DFT results

crystal  space group  system  experimental value  functional  remark  result
NbTiSi4  Amm2  (010)-oriented surface, film 3.6 angstroms in thickness  -  PBE  -  work function φ 4.66 eV
IrMn3  P63/mmc  (10-10)-oriented surface, film 8.9 angstroms in thickness  -  MACE-MPA-0 (machine-learned potential)  -  surface energy σ 2.56 J/m²
PdCu3Ni2Co2  Pmm2  -  -  EAM (force field)  -  atomic volume 11.9 Å3/atom
beta-silicon nitride  -  (0001)-oriented surface, film 5.9 angstroms in thickness  -  LDA  -  IP 6.61 eV
MoSSe  Pnma  nanosheet, 1-layer  -  HSE06@PBE  -  calculated direct gap Eg,dir 2.059 eV
Al2PAs  P-4m2  neutral H_i, 32 atoms per supercell, pure elements as reference  -  PET-OMat-S (machine-learned potential)  -  E_form 1.33 eV
PdPtSi2  Pmc21  (010)-oriented surface, film 18.2 angstroms in thickness  -  PBE  -  D(E) averaged from about 0.2 eV below to about 0.2 eV above EF 0.422 states/eV per atom
TiSi (titanium monosilicide)  Cmmm  (100)-oriented surface, film 3.6 angstroms in thickness  -  PBEsol  -  work function φ 3.77 eV
MoP2 (molybdenum diphosphide)  Cmc21  (010)-oriented surface, film 5.6 angstroms in thickness  -  vdW-DF2  -  D(E) averaged from about 0.2 eV below to about 0.2 eV above EF 0.582 states/eV per atom
Ga2InScN4  Pm  -  -  PBE  -  atomic volume 13.6 Å3/atom
Mo5W3N8  Cm  -  -  PBE  -  length of lattice vector a 9.967 Å; cell length b 5.733 Å; c-axis lattice parameter 5.700 Å
TiHfN2  P4/mmm  (110)-oriented surface, film 8.8 angstroms in thickness  -  PBE  -  work function φ 2.29 eV
AlGaN2  P3m1  neutral O_i, cell size N_atoms = 48  -  PBE  -  largest host-atom relaxation distance 0.542 Å
M'-lutetium tantalate  P2/c  -  volume = 11.92 Å³/atom (diffraction)  SevenNet-0 (machine-learned potential)  doubtful: it relaxed to a cell whose proportions differ from the given one's by over 8%  atomic volume 12.6 Å3/atom
hcp Al  P63/mmc  -  -  r2SCAN  doubtful  D(E) averaged from about 0.4 eV below to about 0.4 eV above EF 0.410 states/eV per atom
Al5P4As  R3m  -  -  SevenNet-l3i5 (machine-learned potential)  -  atomic volume 21.3 Å3/atom